[SevenNet-0 (machine-learned potential)] PTaC2 (P3m1) (remark: doubtful: it includes the strain energy of another functional's geometry): formation energy = 0.3 eV/atom
[r2SCAN meta-GGA] ordered Y3Sc0.5Ga0.5N4 (P2/m) (remark: doubtful: it includes the strain energy of another functional's geometry): formation energy = -1.7 eV/atom
[PET-OMAD-S (machine-learned potential)] Hf2Zr3TaN6 (P3m1): formation energy = -1.8 eV/atom
[PBE+U] AgNiMo2O8 (C2/c): formation energy = -1.6 eV/atom
[DFT (PBEsol)] Zn7SSe6 (Imm2): formation energy = -0.7 eV/atom
[PET-OMat-S (machine-learned potential)] ordered Hg0.5Cd0.5S0.5Te0.5 (R3m): formation energy = -0.3 eV/atom
[vdW-DF-C09] CoPt (Pm-3m): formation energy = 0.1 eV/atom [lab value: CoPt (P4/mmm): formation enthalpy -25 kJ/mol (thermochemical compilation)]
[MACE-MPA-0 (machine-learned potential)] Ba3SnNb2O9 (P4/mmm): formation energy = -2.7 eV/atom